DFT results

- WSTe (space group R3m): r2SCAN+rVV10+SOC cell volume per atom 22 Å³ per atom
- C3Si5 (space group No. 121): r2SCAN cell volume per atom 12 Å³ per atom
- ordered Cd0.625Hg0.375O (space group No. 1): SevenNet-l3i5+D3(BJ) (machine-learned potential) cell volume per atom 15 Å³ per atom
- Cd3ZnS3Se (space group Pmm2): PET-OMAD-S (machine-learned potential) cell volume per atom 24 Å³ per atom
- Rb2Se5 (space group No. 12): HSE06 cell volume per atom 32 Å³ per atom [experiment: Rb2Se5 (P212121): volume = 32.22 Å³/atom (diffraction)]
- Co2CuSn4 (space group No. 166): r2SCAN cell volume per atom 18 Å³ per atom
- FeNb6Ru (space group No. 200): SevenNet-l3i5 (machine-learned potential) cell volume per atom 17 Å³ per atom
- Al3Mn (space group No. 69): r2SCAN cell volume per atom 14 Å³ per atom
- In2IrLa (space group No. 63): PBEsol cell volume per atom 23 Å³ per atom
- N4ScZr4 (space group No. 87): PET-MAD-S 1.6 (machine-learned potential) cell volume per atom 13 Å³ per atom
- FeGa6Zn2 (space group No. 189): r2SCAN cell volume per atom 16 Å³ per atom
- Cl2Co2O4Sr3 (space group No. 139): r2SCAN cell volume per atom 16 Å³ per atom
- Ba2Sr2P2O (space group I4/mmm): HSE06 cell volume per atom 28 Å³ per atom
- Ir3Mn4PtSn4 (space group No. 215): PET-OMat-S (machine-learned potential) (remark: not the ground state) cell volume per atom 20 Å³ per atom
- AuIn2NiPd (space group No. 156): MACE-MPA-0 (machine-learned potential) cell volume per atom 19 Å³ per atom
- ordered Sn0.25Ge0.5Si0.25Se1.75S0.25 (space group No. 1): PBEsol cell volume per atom 27 Å³ per atom